Simulation summary

| crystal | space group | system | lab value | method | remark | mean lattice thermal conductivity in r2SCAN+U with dispersion forces at 300 K [W/(m K)] | lattice thermal conductivity in its worst direction at 300 K by the Boltzmann equation in r2SCAN+U [W/(m K)] | ratio of the best direction's lattice thermal conductivity to the worst's at 300 K by the Boltzmann equation in r2SCAN+U |
|---|---|---|---|---|---|---|---|---|
| NiGa2O4 | Imma | temperature: 300 | NiGa2O4 (alloy, Fd-3m): thermal conductivity 9 W/(m K) (film, 50 nm, 295 K, time-domain thermoreflectance) | Boltzmann equation in r2SCAN+U+rVV10 | without scattering by spins | 38.5 | 37.99 | 1.03 |